Calculated properties

1. CsNa2BaH5 (space group C2), element: H, temperature: 600, vacancies: 2: PET-MAD corrected by r2SCAN, by classical dynamics log₁₀ of the hydrogen self-diffusion coefficient (or its upper limit) from molecular dynamics with a DFT-corrected interatomic potential at 600 K with 2% of H sites vacant -4.93 cm²/s, base-10 logarithm of the partial ionic conductivity of hydrogen at 600 K with 2% of H sites unoccupied (value or upper bound) 0.27 log₁₀ of S/cm, H diffusion activation energy Ea (2% of H sites vacant, MD with a DFT-corrected MLIP) 0.26 eV
2. KVO3·H2O (space group P2_1): r2SCAN meta-GGA EST (electron) 0.81 eV, electron polaron level below the CBM 1.89 eV, electron polaron hopping barrier 0.18 eV
3. InThPo (001) (space group P4/nmm): RPBE ΔE_ads(CO) at the RPBE level -0.37 eV
4. KScS2 (space group R-3m): DFT (PBE) volume per atom 23.3 A^3/atom; vs lab value: volume = 22.76 Å³/atom (292 K, diffraction)
5. PtRbCsGe (space group P2_1/m): r2SCAN+rVV10 density 5.51 g cm⁻³, energy relative to the most stable decomposition products 19 meV atom⁻¹, energy of cohesion 3.26 eV per atom, density of states at the Fermi energy 0.33 per eV per atom
6. RhThSb (space group Pnma): r2SCAN meta-GGA E_form -1.08 eV per atom
7. In2Sc (space group I4_1/amd): r2SCAN meta-GGA E_form -0.46 eV per atom
8. tetragonal LaC2 (space group I4/mmm): r2SCAN+rVV10 E_form -0.33 eV per atom; vs lab value: formation enthalpy = -17 kcal/mol (298 K)
9. CeAuSb (space group P63/mmc): r2SCAN+rVV10 computed bandgap energy 0.00 eV
10. TaRhO4 (space group I4_1md): r2SCAN+rVV10 E_form -2.23 eV per atom
11. Hf4CS (0001) (space group P6_3/mmc), another cut: r2SCAN meta-GGA specific surface energy 2.13 J/m^2
12. TaLuSr2O6 (space group C2/m): r2SCAN meta-GGA E_form -3.48 eV per atom
13. Cu4Y3Si4 (space group Immm): r2SCAN meta-GGA E_form -0.68 eV per atom
14. Co2LuB2C (space group I4/mmm), no spin: r2SCAN meta-GGA volume per atom 10.3 A^3/atom
15. Pt3Ag overlayer on Co-covered Rh(111) (strain +1%): PBE d-band center εd -2.48 eV, lowest exchange energy Eex with the second layer 0.73 eV, OH scaling-relation residual 0.27 eV, oxygen reduction overpotential 0.464 V, HER overpotential 0.04 V
16. ThYN2 (space group R-3m): r2SCAN meta-GGA magnetic moment 0.00 μB/atom